- MgAg2 (Fd-3m): PET-OMat-S (machine-learned potential) isotropic shear modulus μ (Hill approximation) 17.47 GPa, Hill Young's modulus EH 48.11 GPa, C11 77.98 GPa, C12 58.79 GPa, C44 26.08 GPa, highest Γ-point phonon frequency of the simulation cell 243.6 cm-1
- InGa2P3 (P3m1): HSE06@PBE theoretical band gap 1.82 eV
- NbAlN2 (P-3m1), (11-20) slab, d_slab = 7.2 Å: DFT-PBEsol DOS within ~0.2 eV of EF 0.333 states/eV per atom
- hcp yttrium (P63/mmc), (10-11) slab, d_slab = 8.2 Å: DFT-r2SCAN DOS within ~0.2 eV of EF 2.108 states/eV per atom
- Ga2AlNP2 (Imm2): DFT-PBE (remark: doubtful: it includes the strain energy of another functional's geometry) ΔEf -0.39 eV atom⁻¹
- Ba2LaTaO6 (R-3), neutral Ta interstitial, 30-atom cell: HSE03 theoretical maximum bandgap in the neighbourhood of the Fermi energy 2.523 eV, theoretical highest occupied to lowest unoccupied eigenvalue gap 0.829 eV, net μ_spin per cell 1 Bohr magnetons, largest atomic spin magnetic moment 0.178 Bohr magnetons
- ordered Cd0.25Mg0.75O (Cm), (010) slab, d_slab = 5.1 Å: MACE-MPA-0+D3(BJ) (machine-learned potential) specific surface energy 1.43 J m⁻²
- Co (cobalt) (Fd-3m), (001) slab, d_slab = 4.3 Å: DFT-PBEsol work function φ 3.28 eV; vs measured: Co (P63/mmc): work function = 5 eV (UPS)
- ZnF2 (zinc fluoride) (Pbcn): DFT (LDA) theoretical maximum bandgap in the neighbourhood of the Fermi energy 3.429 eV, theoretical highest occupied to lowest unoccupied eigenvalue gap 3.429 eV; vs measured: ZnF2 (P42/mnm): band gap = 7.0 eV
- vanadium dioxide(R), (001) slab, d_slab = 7.1 Å: DFT-PBE specific surface energy 1.22 J m⁻²
- CSi4 (C2/m), P substituting for Si (site 1 of 4), 6.25% P: DFT-PBE DOS within ~0.4 eV of EF 0.259 states/eV per atom
- NbB2 (niobium diboride) (Cmmm): revPBE DOS within ~0.4 eV of EF 0.340 states/eV per atom